* Ag2MnPbTe4 in I-42m: SevenNet-l3i5 (machine-learned potential) formation energy -0.13 eV/atom
* Cu2GeSe3 (copper germanium selenide) in Cmc2_1: LDA (remark: doubtful: it includes the strain energy of another functional's geometry) formation energy -0.20 eV/atom; vs observed: Cu2GeSe3 (Cc): formation enthalpy -170 kJ/mol (at 298 K, by electromotive force measurements)
* titanium ruthenium tungsten nitride (TiRuW2N4) in Amm2: r2SCAN formation energy -0.56 eV/atom
* PtCoSi in F-43m: LDA formation energy -0.57 eV/atom
* Ga3Al2P2Sb3 in R3m: LDA (remark: doubtful: it includes the strain energy of another functional's geometry) formation energy -0.23 eV/atom
* Al4N3P in P3m1: MACE-MPA-0 (machine-learned potential) formation energy -1.08 eV/atom
* TaMoCo6 in P4/mmm: PBEsol formation energy -0.17 eV/atom
* barium calcium tantalum oxide (BaCa2Ta2O8) in R3m: SevenNet-0 (machine-learned potential) formation energy -2.92 eV/atom
* ordered Hf0.25Zr0.75Au2 in Immm: OFR2 formation energy -0.62 eV/atom
* barium strontium calcium sulfide (BaSrCa2S8) in P2: MACE-MPA-0 (machine-learned potential) formation energy -1.33 eV/atom
* YSc2In3 in P4/mmm: HSE06 (remark: doubtful: it includes the strain energy of another functional's geometry) formation energy -0.51 eV/atom
* YHI2 in P6_3/mmc: optB88-vdW formation energy -1.66 eV/atom
* half-Heusler TaRuSb: SCAN+rVV10 formation energy -0.52 eV/atom
* Ti3SeS in Cmcm: HSE06 formation energy -1.15 eV/atom
* Ca2RhZn3 in R-3m: PBEsol formation energy -0.38 eV/atom
* ordered SrBr1.75Cl0.25 in Pm: LDA formation energy -2.65 eV/atom
* D019 Ni3Sn: WC (remark: doubtful: it includes the strain energy of another functional's geometry) formation energy -0.22 eV/atom; vs observed: formation enthalpy -97.3 kJ/mol, or -0.252 eV/atom (298 K)
* GaAl3PSb3 in Pm: HSE06 (remark: doubtful: it includes the strain energy of another functional's geometry) formation energy -0.33 eV/atom
* LuBiO2I2 in P4mm: optB88-vdW formation energy -2.17 eV/atom
* NbTe2Cl2 in C2/m: rVV10 formation energy -0.81 eV/atom
* Cu2SiSe3 in Imm2: OFR2 (remark: doubtful: it includes the strain energy of another functional's geometry) formation energy -0.30 eV/atom
* vanadium tantalum tungsten carbide (V3Ta2WC6) in P4mm: r2SCAN formation energy -0.49 eV/atom
* Cd4SnTe5 in I4/mmm: r2SCAN+SOC (remark: doubtful: it includes the strain energy of another functional's geometry) formation energy -0.37 eV/atom
* TiAl (titanium monoaluminide) in P2_1/m: rev-vdW-DF2 formation energy -0.37 eV/atom; vs observed: TiAl (P4/mmm): formation enthalpy -0.3638 eV/atom